DFT results

1. HfSi$_2$N$_4$ [P2$_1$/m]: HSE06@PBE calculated lowest direct bandgap 3.680 eV
2. PbSrSn$_2$O$_6$ [Fm-3m]: HSE06@PBE calculated lowest direct bandgap 3.172 eV
3. In$_5$GaP$_6$ [P-4m2]: PBE0 calculated lowest direct bandgap 2.224 eV
4. MgZn$_3$SSe$_2$Te [Pm]: PBE calculated lowest direct bandgap 0.606 eV
5. cassiterite (tin dioxide), -1% uniaxial strain along [100]: HSE06@PBE calculated lowest direct bandgap 2.745 eV; vs experiment: unstrained SnO2 (P42/mnm): band gap = 3.59 eV
6. Ge$_2$Si$_3$ [C2/m], -2.4% biaxial strain in the (001) plane: RPBE calculated lowest direct bandgap 0.879 eV
7. H$_2$YGaO$_4$ [Pm], -1% biaxial strain in the (001) plane: HSEsol calculated lowest direct bandgap 4.937 eV
8. sodium zinc orthosilicate (Na$_2$ZnSiO$_4$) [Pc], +2.4% biaxial strain in the (001) plane: GLLB-SC calculated lowest direct bandgap 6.619 eV
9. CdPbSeTe [P3m1]: HSE03 calculated lowest direct bandgap 1.973 eV
10. InScO3 [P63/mmc], on the lattice of InGaO3: GLLB-SC calculated lowest direct bandgap 5.528 eV
11. rubidium hexachlorotitanate (Rb$_2$TiCl$_6$) [Fm-3m], on the lattice of Rb2ZrCl6: LDA calculated lowest direct bandgap 2.028 eV
12. vacancy-ordered double perovskite cesium hexachloroplatinate, -0.75% biaxial strain in the (001) plane: HSE06@PBE calculated lowest direct bandgap 3.371 eV; vs experiment: unstrained Cs2PtCl6 (Fm-3m): optical gap = 2.16 eV (powder)